Compound  Symmetry  System  Functional  Remark  Highest zone-center phonon [cm-1]  measured
WMoO6  R3m  -  MACE-MPA-0 (machine-learned potential)  without LO-TO splitting  1012  -
PdAg5  Cmmm  (100) in-plane biaxial strain of +1.6%  r2SCAN  without LO-TO splitting  167  -
Ga4N3As  Pmm2  -  GFN1-xTB (tight binding)  without LO-TO splitting  446  -
Hf2TaAu  P4/mmm  -  r2SCAN  without LO-TO splitting  174  -
SrYPt2  Amm2  -  PBEsol  without LO-TO splitting  165  -
CaPdO3  Cmcm  -  PET-OMAD-S (machine-learned potential)  without LO-TO splitting  624  -
Y2ScNa3O6  C2/m  with the lattice vectors of Y2ScCu3O6  r2SCAN  without LO-TO splitting  776  -
NaPS  P2_1/m  -  PBEsol  without LO-TO splitting  539  -
Ga2Al3N5  R3m  -  r2SCAN  without LO-TO splitting  853  -
NaHSe  P2_1/m  -  r2SCAN  without LO-TO splitting  2338  -
Sc2ZnIn  P4/mmm  +6.75% shear deformation between [100] and [001]  PBEsol  without LO-TO splitting  231  -
Zn3Ag3Al2  P-62m  -  PET-OMAD-S (machine-learned potential)  without LO-TO splitting  276  -
Ca2Cu4Te3Se  Cm  at p = 3 GPa  PBEsol  without LO-TO splitting  222  -
AgCuIn2Bi2  F222  -  PET-MAD-S 1.6 (machine-learned potential)  without LO-TO splitting  133  -
chalcopyrite CdGeAs2  I-42d  -  PET-MAD-S 1.6 (machine-learned potential)  without LO-TO splitting  259  highest zone-centre phonon = 274 cm⁻¹ (at room temperature, by Raman scattering, on a slice of an ingot)
Sn3S4Se2  C2/m  -1.5% uniaxial strain parallel to [010]  HSE06+D3(BJ)  without LO-TO splitting  341  -
BaMg3La2  P4/mmm  -1.5% uniaxial strain parallel to [110]  PBEsol  without LO-TO splitting  208  -
CsAlF4  P4/mmm  with the lattice vectors of RbAlF4  PBEsol  without LO-TO splitting  698  -
YZrSb2  R-3m  -  optB88-vdW  without LO-TO splitting  190  -
CsTaTeO6  P312  -  PBEsol  without LO-TO splitting  718  -
cubic HgTe  F-43m  +2% [111] uniaxial strain, lateral dimensions fixed  rev-vdW-DF2  without LO-TO splitting  100  HgTe (zinc blende, F-43m): highest zone-centre phonon = 116 cm⁻¹ (film, 1.5 K, resonant Raman scattering)
Sr3ZnO4  I-42m  -  PBEsol  without LO-TO splitting  495  -
YScC  P2/m  -  HISS+SOC  without LO-TO splitting  572  -
BaSrMo2O8  Pm  (100) in-plane biaxial strain of +1.6%  PBEsol  without LO-TO splitting  907  unstrained BaSrMo2O8 (alloy, I41/a): highest zone-centre phonon = 892 cm⁻¹ (FT-Raman)
ScAgGa2  P4/mmm  -  MACE-MPA-0 (machine-learned potential)  without LO-TO splitting  213  -
In2GaAlAs4  P-4m2  on the lattice of In2GaAlSb4  r2SCAN  without LO-TO splitting  284  -
Ba4ZnCd  Cmmm  -  rev-vdW-DF2  without LO-TO splitting  93  -
Sr3Hg2Mg2P4  P-3m1  -  PET-OMAD-S (machine-learned potential)  without LO-TO splitting  328  -
Cu4Hg2SiGeS8  Pm  +1% uniaxial strain parallel to [100]  PBEsol  without LO-TO splitting  492  -
ε-Mn4N  -  -  PBEsol  without LO-TO splitting  652  -
Fe3CoMn2  P4/mmm  at p = 5 GPa  r2SCAN  doubtful; without LO-TO splitting  321  -
HgSnAsSb  I212121  -  r2SCAN  without LO-TO splitting  203  -